{"formula": "tetragonal Pt5CuP", "sg": "P4/mmm, tetragonal", "case": "under biaxial strain of +1.5% in the (001) plane, other dimensions fixed", "xc": "r²SCAN", "calculated bandgap energy [eV]": 0.00}
{"formula": "MoTlOCl4", "sg": "C2", "case": "+3% uniaxial strain along [001], other dimensions held", "xc": "HSE06", "calculated bandgap energy [eV]": 1.78}
{"formula": "orthorhombic Ti3Mo13", "sg": "Amm2, orthorhombic", "xc": "LDA", "calculated bandgap energy [eV]": 0.00}
{"formula": "monoclinic Ta2PdS6", "sg": "C2/m, monoclinic", "xc": "HSE06+D3(BJ)", "remark": "doubtful", "calculated bandgap energy [eV]": 0.38, "measured": "Ta2PdS6 (C2/m): band gap 0.82 eV (nanostructure, 3 layers)"}
{"formula": "trigonal Sr3NiBi2O9", "sg": "P-3m1, trigonal", "xc": "optB88-vdW", "calculated bandgap energy [eV]": 0.00}
{"formula": "RuCo4Cu4", "sg": "I4/mmm", "xc": "HSE06", "calculated bandgap energy [eV]": 0.00}
{"formula": "ScVO3", "sg": "Pnma", "case": "-0.5% uniaxial strain along [010]", "xc": "HSE06", "calculated bandgap energy [eV]": 2.44}
{"formula": "TlCdSbBr6", "sg": "P312", "xc": "HSE06", "calculated bandgap energy [eV]": 3.32}
{"formula": "CoNi3SiGe", "sg": "P3m1", "case": "at 3 GPa", "xc": "LDA", "calculated bandgap energy [eV]": 0.00}
{"formula": "A15 Nb3Au", "case": "uniaxial strain ∥ [001]: -0.75%", "xc": "r²SCAN", "calculated bandgap energy [eV]": 0.00, "measured": "unstrained Nb3Au (Pm-3n): band gap 0 eV (a metal, no gap)"}
{"formula": "thortveitite-type manganese pyroarsenate", "case": "alternating spin-up and spin-down (001) planes", "xc": "HSE06", "calculated bandgap energy [eV]": 2.95}
{"formula": "rhombohedral KLiNb2Se6", "sg": "R3, rhombohedral", "xc": "HSE06", "calculated bandgap energy [eV]": 1.22}
{"formula": "triclinic Ir8Te5S7", "sg": "P1, triclinic", "case": "under biaxial strain of +2.4% in the (001) plane, other dimensions fixed", "xc": "PBE0-1/3", "remark": "doubtful", "calculated bandgap energy [eV]": 1.58}
{"formula": "orthorhombic SiGe2", "sg": "C222_1, orthorhombic", "xc": "HSE06", "calculated bandgap energy [eV]": 1.31}
{"formula": "monoclinic SrCaPt2O6", "sg": "C2/m, monoclinic", "xc": "optB86b-vdW", "calculated bandgap energy [eV]": 1.00}
{"formula": "trigonal Mg2Al2Se5", "sg": "P-3m1, trigonal", "case": "under 3 GPa", "xc": "r²SCAN+D3(BJ)", "calculated bandgap energy [eV]": 1.97}
{"formula": "Ca4ZnS5", "sg": "R-3m", "xc": "HSE06", "calculated bandgap energy [eV]": 3.43}
{"formula": "InB3N2P2", "case": "atomically thin sheet", "xc": "LDA", "calculated bandgap energy [eV]": 0.82}
{"formula": "monoclinic ZrNi3Ge2Si2", "sg": "Pm, monoclinic", "case": "strained +5.4% in shear between [010] and [100]", "xc": "HSE06", "calculated bandgap energy [eV]": 0.00}
{"formula": "AlGa3O6", "sg": "R3", "case": "+3% biaxial strain in the (0001) plane, other dimensions held", "xc": "HSE06@PBE", "calculated bandgap energy [eV]": 4.34, "measured": "Al0.5Ga1.5O3 (alloy, monoclinic beta, C2/m): band gap 5.15 eV (film, XPS energy loss onset)"}
{"formula": "BaAl2TiO6", "sg": "R32", "xc": "PBEsol", "calculated bandgap energy [eV]": 1.56}
{"formula": "rhombohedral NbZn4", "sg": "R-3m, rhombohedral", "xc": "r²SCAN", "calculated bandgap energy [eV]": 0.00}
{"formula": "tetragonal Ca4CuO5", "sg": "I4/m, tetragonal", "xc": "PBEsol+DMFT", "calculated bandgap energy [eV]": 3.95}
{"formula": "rhombohedral Cr3Se4", "sg": "R-3, rhombohedral", "xc": "BEEF-vdW", "calculated bandgap energy [eV]": 0.00}